DFT results

* ZrCs₂F₄I₂ in P4/mmm, No. 123: PET-MAD-S 1.6 (machine-learned potential) average volume per atom 27 A^3/atom
* Cr₂NbC₃ in P-62m, No. 189, at 10 GPa: DFT (PBEsol) average volume per atom 9 A^3/atom
* EuPbS2 in R-3m: SevenNet-0 (machine-learned potential) average volume per atom 27 A^3/atom
* rhombohedral Bi2Se3 in R-3m, +1% biaxial strain in the (0001) plane: DFT-LDA average volume per atom 27 A^3/atom; vs observed: unstrained Bi2Se3 (R-3m): volume = 28.38 Å³/atom (diffraction)
* BaB6 in Pm-3m: DFT (PBE) average volume per atom 11 A^3/atom; vs observed: volume = 11.11 Å³/atom (diffraction)
* Sn₉Pb in C2, No. 5, at 1 GPa: PET-OMat-S (machine-learned potential) average volume per atom 28 A^3/atom
* MgCd2ZnTe4 in Pmmm, at 3 GPa: PET-OMat-S (machine-learned potential) average volume per atom 26 A^3/atom
* In4GaAlN6 in Cm, -2.4% uniaxial strain along [100]: PET-MAD-S 1.6 (machine-learned potential) average volume per atom 14 A^3/atom